DFT results

triclinic C10H10Au2Cl2N2S2 (P-1, triclinic) was studied in SCAN+rVV10 (remark: doubtful: it includes the strain energy of another functional's geometry), where its formation energy equals -0.1 eV per atom.
Nb6AlGa (Amm2) was studied in PBEsol, where its near-Fermi-level density of states (DOS, window half-width ≈ 0.2 eV) equals 0.602 states/eV per atom.
Within rVV10, tetragonal CBrN (I4mm, tetragonal) is found to have a calculated min. direct gap of 4.672 eV.
rhombohedral Sc3Ga3WO12 (R3, rhombohedral) (with the lattice vectors of Sc3In3WO12) was studied in MN12-SX, where its calculated min. direct gap equals 5.017 eV.
ScIrCoGe (F-43m) (at 10 GPa) was studied in r2SCAN, where its magnetization M equals 0.3 μB/atom.
L12 TiPd3 (under biaxial strain of -1.2% in the (111) plane) was studied in PBEsol (remark: doubtful: the average over energy may be far from the value at the Fermi level itself, and can even change the other way), where its near-Fermi-level density of states (DOS, window half-width ≈ 0.2 eV) equals 0.534 states/eV per atom and its average Fermi velocity equals 2.142 10⁵ m/s.
Within r2SCAN+SOC, triclinic C12H4At4Se2S4 (P-1, triclinic) is found to have a near-Fermi-level density of states (DOS, window half-width ≈ 0.4 eV) of 0.215 states/eV per atom.
Within r2SCAN, Ni12AlAgCu2 (P-1) is found to have a lattice constant a of 4.320 Å, a b-axis length of 6.635 Å, a unit-cell edge length c of 6.650 Å, a ρ of 8.989 g/cm3, an average nearest-neighbor distance of 2.447 Å and a shortest Ag–neighbor distance in the first coordination shell of 2.539 Å.
Within HSE06, trigonal MoW2Se3Te3 (P3m1, trigonal) (at 3 GPa) is found to have a near-Fermi-level density of states (DOS, window half-width ≈ 0.2 eV) of 0.220 states/eV per atom.
Within PBEsol, tetragonal Co4CuAl5 (P4/mmm, tetragonal) is found to have a cell volume per atom of 12 Å3/atom.
Within r2SCAN, rhombohedral Cd2InSbO6 (R3, rhombohedral) (with the lattice vectors of Mg2InSbO6) is found to have an average nearest-neighbor distance of 1.977 Å and an average distance from the Cd site to its 6 nearest neighbors of 2.284 Å.
hexagonal C40 titanium disilicide was studied in HSEsol, where its cell volume per atom equals 14 Å3/atom. Measurements on TiSi2 (Fddd) find a volume of 14.14 Å³/atom (diffraction).
orthorhombic ZrTaPd8 (Cmmm, orthorhombic) was studied in WC (remark: doubtful: it includes the strain energy of another functional's geometry), where its formation energy equals -0.2 eV per atom.
C19H14F6N2 (P-1) was studied in r2SCAN+D3(BJ) (remark: doubtful: the cell isn't fully relaxed), where its hole effective mass (harmonic mean over directions) equals 5.260 m₀.
Within r2SCAN+rVV10, monoclinic NbSnSSe3 (Cm, monoclinic) is found to have a ρ of 5.456 g/cm3, an average nearest-neighbor distance of 2.546 Å, a lattice constant a of 13.63 Å, a b-axis length of 3.668 Å, a unit-cell edge length c of 6.662 Å and a conventional-cell β of 118.6 degrees.
trigonal NaCrSe2 (P-3m1, trigonal) was studied in MGGAC, where its magnetization M equals 0.8 μB/atom. When NaCrSe2 (R-3m) is measured, the saturation moment per atom is 0.75 μB (single crystal, in a saturating field, 2 K, SQUID magnetometry).
Within HSE06, orthorhombic SnGeSi8 (Imm2, orthorhombic) is found to have a formation energy of 0.1 eV per atom.
Within SevenNet-l3i5+D3(BJ) (machine-learned potential), triclinic C12H10Cl2CdN2O4 (P-1, triclinic) is found to have a cell volume per atom of 10 Å3/atom.
triclinic C14H10N4 (P-1, triclinic) was studied in r2SCAN+D4, where its electron effective mass equals 1.20 m₀.
Within r2SCAN+D3(BJ), monoclinic Zr3S4Te2 (C2/m, monoclinic) is found to have a Zr-site bond distance averaged over the first neighbor shell of 2.645 Å.
Within r2SCAN, tetragonal MgLa2 (I4/mmm, tetragonal) (at 1.5 GPa) is found to have a dilatation ΔV/V of -4.755 %.
hexagonal TlErS2 (P63/mmc, hexagonal) was studied in PET-OMat-S (machine-learned potential) (remark: without LO-TO splitting), where its highest Γ-point phonon frequency equals 279 1/cm.
monoclinic AuPt5 (C2/m, monoclinic) (at 16 GPa) was studied in EAM (force field), where its cell volume per atom equals 15 Å3/atom.
orthorhombic FeCo3Ni4 (Immm, orthorhombic) was studied in r2SCAN, where its formation energy equals 0.0 eV per atom.
Within MACE-MPA-0 (machine-learned potential), Nb2Sn (P63/mmc) is found to have a formation energy of 0.0 eV per atom.
cubic La3Cu4Al4 (I-43m, cubic) (with the lattice vectors of La3Cu4Sn4) was studied in r2SCAN, where its calculated band gap equals 0.0 eV.
rhombohedral LuGaB2O6 (R-3, rhombohedral) (under biaxial strain of -3% in the (0001) plane) was studied in r2SCAN, where its lattice constant a equals 4.597 Å, its unit-cell edge length c equals 15.78 Å, its ρ equals 6.250 g/cm3, its average nearest-neighbor distance equals 1.512 Å, its shortest O–neighbor distance in the first coordination shell equals 1.367 Å and its d_max from O to its first coordination shell equals 1.367 Å.
rhombohedral CsBiS2 (R3m, rhombohedral) was studied in HSE06, where its calculated band gap equals 1.8 eV. When CsBiS2 (γ) is measured, the band gap is 1.1 eV.
Within PET-OMat-S (machine-learned potential), tetragonal CdZn4SSe4 (I-4m2, tetragonal) is found to have a cell volume per atom of 24 Å3/atom.
Within MACE-MPA-0 (machine-learned potential), monoclinic Cu5Ge (C2/m, monoclinic) (under biaxial strain of -3.6% in the (100) plane) is found to have a cell volume per atom of 12 Å3/atom.
Within PET-OMAD-S (machine-learned potential), rhombohedral Mg4SnSe2Te3 (R3m, rhombohedral) is found to have a cell volume per atom of 24 Å3/atom.
Within rVV10, C16H11BrO (P21/c) (at 1 GPa) (remark: doubtful) is found to have an electron effective mass of 6.78 m₀.